First-principles data

Ni5S8 (space group F-43m) by DFT-r2SCAN → R(450 nm) 49 %, R(550 nm) 46 %, R(633 nm) 53 %, R(650 nm) 54 %
AgPt₃Fe₂ (space group P4/mmm) by DFT-r2SCAN → interband ε2 at 0.5 eV 32, interband ε2 at 0.75 eV 26, interband ε2 at 1 eV 24, interband ε2 at 1.25 eV 27, interband ε2 at 1.5 eV 27, interband ε2 at 2 eV 25
AlGa₇As₈ (space group F4̄3m) by GW (G0W0@r2SCAN) → renormalisation factor Z at the valence-band maximum 0.78, CBM quasiparticle weight Z 0.79, calculated electronic band gap Eg with SOC included 1.45 eV
Pt₃Pr₃Sb₄ (space group I4̄3d) by DFT-r2SCAN → NN Pt–Sb separation 2.77 Å, NN Pr–Pt separation 3.06 Å
ZrPdPtIn (space group F-43m) by DFT-r2SCAN → 5s orbital population per In atom (occupied states) 1.1, EF-referenced center of mass of the occupied In 5s partial DOS -6.62 eV, 5p orbital population per In atom (occupied states) 2.4, EF-referenced center of mass of the occupied In 5p partial DOS -3.46 eV
Zn₃NaCsO₄ (space group Cm) by DFT-r2SCAN → 5p orbital population per Cs atom (occupied states) 5.9, centroid of the occupied Cs 5p PDOS (E_VBM = 0) -7.65 eV, 3d orbital population per Zn atom (occupied states) 9.9, centroid of the occupied Zn 3d PDOS (E_VBM = 0) -4.89 eV, 2p orbital population per O atom (occupied states) 5.4, centroid of the occupied O 2p PDOS (E_VBM = 0) -2.19 eV
ZnNi₂La (space group Pmmn) by DFT-r2SCAN → 3d orbital population per Zn atom (occupied states) 9.9, EF-referenced center of mass of the occupied Zn 3d partial DOS -7.24 eV
Ca2Pt6Sb (space group C2/m) by DFT-r2SCAN → absolute value of the nuclear quadrupole coupling constant of antimony 146 MHz, highest zero-field quadrupole resonance frequency of the Sb nuclei 43.0 MHz
Cr₃BaCsF₁₂ (space group C2/c) by r2SCAN+U → calculated VBM–CBM gap 3.20 eV
Co₁₂GdB₆ (space group R3̄m) by DFT-r2SCAN → bulk modulus 217 GPa
Cu₂GdO₄ (space group I4₁/a) by DFT-r2SCAN → B/G ratio 2.59, speed of longitudinal sound waves 5.92 km/s, sound velocity vT (shear mode) 2.99 km/s, average acoustic velocity 3.35 km/s, Debye temperature TD 447 K, amorphous limit of the lattice thermal conductivity 1.3 W/(m K)
Sb₃AsTe₆ (space group P2₁/m) by DFT-HSE06 → calculated direct gap Eg^dir 0.47 eV, calculated electronic band gap Eg with SOC included 0.30 eV, calculated Eg^dir (with SOC) 0.37 eV
Au₃Sr₃Ba (space group Cmcm) by DFT-r2SCAN → Re(ε) at 633 nm -7.0, ε2 at 633 nm 7.8
CuNiBaP₂ (space group I4̄m2) by DFT-r2SCAN → optical absorption per unit volume of a small spherical particle in water between 400 and 700 nm 22 μm²/μm³, optical absorption per unit volume of a small spherical particle in water between 700 and 1350 nm 15 μm²/μm³
Ni₂BaSb₂ (space group C2/m), 121Sb Mössbauer effect by DFT-r2SCAN → δIS (Sb, rel. to InSb) 0.66 mm/s, Sb quadrupole interaction eQV_zz -9.79 mm/s, electric field gradient (EFG) Vzz at antimony nuclei 22.3 ×10²¹ V/m², (Vxx − Vyy)/Vzz at the Sb site 0.33
ScLiCs₂Sb₂ (space group Ibam) by r2SCAN+rVV10 → absolute value of the nuclear quadrupole coupling constant of lithium 0.082 MHz, highest zero-field quadrupole resonance frequency of the Li nuclei 0.043 MHz, electric field gradient (EFG) Vzz at scandium nuclei 2.39 ×10²¹ V/m², (Vxx − Vyy)/Vzz at the Sc site 0.89, absolute value of the nuclear quadrupole coupling constant of scandium 12.7 MHz, highest zero-field quadrupole resonance frequency of the Sc nuclei 2.49 MHz
ScHfZn4 (space group F-43m) by DFT-r2SCAN → interband ε2 at 0.5 eV 66, interband ε2 at 0.75 eV 58, interband ε2 at 1 eV 46, interband ε2 at 1.25 eV 36, interband ε2 at 1.5 eV 30, interband ε2 at 2 eV 15
α-Y₂Si₂O₇ by DFT-r2SCAN → electron DOS effective mass 0.67 m0, effective DOS Nc (T = 300 K) 1.4e+19 cm^-3, energy distance from the lowest conduction band to the next 0.18 eV, valence-band hole effective mass 20 m0, m*_DOS,h 9.8 m0, hole effective density of states (Nv) at 300 K 7.7e+20 cm^-3
VPaFe₂O₈ (space group I4̄m2) by r2SCAN+U → me* 9.50 m0
Zr₃Se₄ (space group P6₃/m) by r2SCAN+rVV10 → 4d orbital population per Zr atom (occupied states) 3.1, EF-referenced center of mass of the occupied Zr 4d partial DOS -3.00 eV, 4p orbital population per Se atom (occupied states) 4.5, EF-referenced center of mass of the occupied Se 4p partial DOS -4.15 eV
ZnAu₂NiSc₄ (space group R3̄m) by DFT-r2SCAN → average Bader charge of Sc 1.57 e, average Bader charge of Ni -1.42 e, average Bader charge of Au -2.02 e, average Bader charge of Zn -0.82 e
Mg2PdAu4Zn (space group P4/mmm) by DFT-r2SCAN → average interband ε₂ between 800 and 2500 nm 28
Ca5PdPt4 (space group P4/mmm) by DFT-r2SCAN → R(450 nm) 60 %, R(550 nm) 70 %, R(633 nm) 75 %, R(650 nm) 75 %
Hf3AlB8 (space group P6/mmm) by DFT-r2SCAN → electric field gradient (EFG) Vzz at aluminum nuclei 0.63 ×10²¹ V/m², (Vxx − Vyy)/Vzz at the Al site 0.00, absolute value of the nuclear quadrupole coupling constant of aluminum 2.23 MHz, highest zero-field quadrupole resonance frequency of the Al nuclei 0.670 MHz
C₁₇H₂₀F₂N₄O₃S (space group P1) by r2SCAN+rVV10 → V/N 8.8 Å³/atom; vs expt.: volume = 9.35 Å³/atom (293 K, diffraction)
AlNi₂Mg₃La₂ (space group Cm) by DFT-r2SCAN → R(450 nm) 59 %, R(550 nm) 59 %, R(633 nm) 59 %, R(650 nm) 59 %
SnAg₂BaTeS₃ (space group P1) by r2SCAN+rVV10 → elastic tensor component C24 -5.6 GPa, elastic tensor component C25 4.8 GPa, elastic tensor component C26 -5.0 GPa, elastic tensor component C34 -1.5 GPa, elastic tensor component C35 5.9 GPa, elastic tensor component C36 -3.6 GPa
Ti₄CAs₂ (space group Pbam) by DFT-r2SCAN → magnetization M 0.12 μB/atom
C8H12Cl3N5Os (space group C2/c) by r2SCAN+rVV10 → 1s orbital population per H atom (occupied states) 0.6, centroid of the occupied H 1s PDOS (E_VBM = 0) -5.87 eV, 3p orbital population per Cl atom (occupied states) 5.5, centroid of the occupied Cl 3p PDOS (E_VBM = 0) -1.96 eV
Ta4NiGa (space group P4/mcc) by DFT-r2SCAN → average Bader charge of Ta 0.63 e, average Bader charge of Ni -1.39 e, average Bader charge of Ga -1.11 e
Sr2TeO5 (space group Cmcm) by DFT-r2SCAN → average Bader volume of Sr 18.8 Å^3, average Bader volume of Te 9.1 Å^3, average Bader volume of O 17.3 Å^3
Pd₆HfMg (space group P4/mmm) by DFT-r2SCAN → R(450 nm) 69 %, R(550 nm) 59 %, R(633 nm) 52 %, R(650 nm) 50 %